Ni3 P4 Pd1 Ti2 Zr1 (Pm, #6), +1.5% biaxial strain in the (001) plane; r2SCAN; distance from Zr to its farthest first-shell neighbor 2.926 Å; εzz (z normal to the (001) plane) -1.117 %
TaCo2Al5 (I4/mmm), at 3 GPa; r2SCAN; mean atomic volume 13.2 Å^3/atom
Bi1 La4 Mg4 O2 P3 (Amm2, #38); r2SCAN+D3(BJ)-ATM; mean atomic volume 20.4 Å^3/atom
Ge1 Si5 (P3m1, #156), +1.2% uniaxial strain along [11-20]; PET-MAD-S 1.6 (machine-learned potential); mean atomic volume 20.7 Å^3/atom
HfTi3C2N2 (R-3m); r2SCAN; elastic modulus C33 522.4 GPa; elastic modulus C44 200.7 GPa; Hill-averaged Poisson ratio 0.205; speed of sound (longitudinal, polycrystalline) 8.447 km s⁻¹; transverse elastic wave velocity in the polycrystal 5.143 km s⁻¹; Debye temperature ΘD from the average sound velocity 774.8 K
Ta3NbW2Ag2 (Pmm2); PBEsol+DMFT; largest paramagnetic-state d-shell local moment at long times 0.136 Bohr magnetons; largest instantaneous d-shell magnetic moment 1.753 Bohr magnetons; effective mass enhancement 1.025
As3 Hg3 Pb2 Sb3 Sn1 (Cm, #8); PBEsol; Debye temperature ΘD from the average sound velocity 140.1 K
K2Ti4O9 (C2/m); PBEsol (remark: doubtful); me* 2.46 m₀
ordered Fe₃Ga₀.₅Al₀.₅ (P4/mmm, #123); PBEsol; formation energy -0.16 eV atom⁻¹
Ag1 F6 Ru1 (R3̄, #148), +2.4% uniaxial strain along [0001], other dimensions held; r2SCAN (remark: doubtful); hole eff. mass (directional harmonic avg.) 1.477 m₀
Ag3 Ba3 Cd2 Ge6 In1 (F222, #22); optB88-vdW (remark: doubtful: it includes the strain energy of another functional's geometry); formation energy -0.40 eV atom⁻¹
quaternary Heusler CrFeCoGe (F-43m), -1.6% biaxial strain in the (001) plane; LDA; magnetic moment 0.75 μB/atom [experimental value: unstrained CrFeCoGe (F-43m): saturation moment per atom 0.7625 μB (polycrystal, 1.8 K, VSM)]
La2 Mn1 P4 Pd3 (P4̄m2, #115); r2SCAN+SOC (remark: not the ground state); magnetic moment 0.41 μB/atom
S8 Ta1 W1 Zr2 (P3m1, #156); r2SCAN+D3(BJ); K0 50 GPa
Sr2OTe (P4/nmm); HSE06; calculated lowest direct bandgap 2.837 eV; hole eff. mass (directional harmonic avg.) 0.714 m₀
VMn8 (I4/mmm); PBEsol; N(E) within ~0.2 eV of EF 1.637 states/eV per atom; spin polarisation near the Fermi level 40.92 %; maximum local spin moment 1.105 Bohr magnetons
ordered ZrTa₁.₅Nb₀.₅N (P4mm, #99), -1.6% biaxial strain in the (001) plane; PBEsol+SOC; N(E) within ~0.2 eV of EF 0.652 states/eV per atom
Au1 Pd1 Sc2 (P4/mmm, #123); r2SCAN; formation energy -0.90 eV atom⁻¹
Cd2 Pb3 Sn1 Te6 (P3̄m1, #164), P-3m1 order with 17% unlike pairs; HSE06; energy difference ΔE with respect to the P3m1 ordered configuration 0.058 meV per atom
Cr3 Fe1 Mo2 (R3̄m, #166); PBEsol; N(E) within ~0.2 eV of EF 1.465 states/eV per atom
Na2 Se4 Si1 Sr1 (I4̄2m, #121); MVS; hole eff. mass (directional harmonic avg.) 1.073 m₀
Fe3 Mn2 Pd1 Pt2 (Pmm2, #25); PBEsol (remark: not the ground state; doubtful); magnetic moment 2.07 μB/atom
Ba1 Rh3 Sn2 (P6/mmm, #191), -2% biaxial strain in the (11-20) plane; PBEsol+DMFT; largest paramagnetic-state d-shell local moment at long times 0.048 Bohr magnetons; largest instantaneous d-shell magnetic moment 1.089 Bohr magnetons; effective mass enhancement 1.089
K2OsBr6 (Fm-3m); SCAN; N(E) within ~0.2 eV of EF 0.581 states/eV per atom; spin polarisation near the Fermi level -100 %; maximum local spin moment 1.427 Bohr magnetons
P1 Se1 U1 (P4/nmm, #129); PBEsol; unit cell dimension a 3.826 Å; cell parameter along the c axis 8.092 Å; calculated density 9.755 g/cm³; mean nearest-neighbor separation 2.791 Å; minimum distance from U to its nearest neighbors 2.834 Å; distance from U to its farthest first-shell neighbor 3.034 Å [experimental value: a = 3.951, c = 8.185 Å (diffraction)]
SbSe2 (C2); LDA (remark: doubtful); me* 0.25 m₀
ordered Fe₃Al₀.₇₅Ga₀.₂₅ (Imm2, #44), spins alternating (010) planes; r2SCAN; magnetic moment 0.03 μB/atom
H1 Rh1 S2 (Pmn2₁, #31), -0.8% biaxial strain in the (010) plane; HSE06+D3; mean atomic volume 15.7 Å^3/atom
monoclinic hafnium(IV) oxide; HSE06+BSE; n_BSE(589 nm) 2.221 [experimental value: HfO2 (monoclinic, P21/c): refractive index 2.01 (film, at 550 nm, spectroscopic ellipsometry)]
C₂₈H₁₂F₄N₄O₂S₂ (P1̄, #2), at 3 GPa; rVV10 (remark: doubtful: the gap is so narrow that the bands may be inverted); hole eff. mass (directional harmonic avg.) 0.853 m₀
Ag1 Al4 Ir1 Pt2 (Pmmm, #47); PBEsol; calculated VBM–CBM gap 0.00 eV
Cu1 Ni5 Sb2 (R3̄m, #166), R-3m order with 50% unlike pairs; PBEsol; mean atomic volume 13.2 Å^3/atom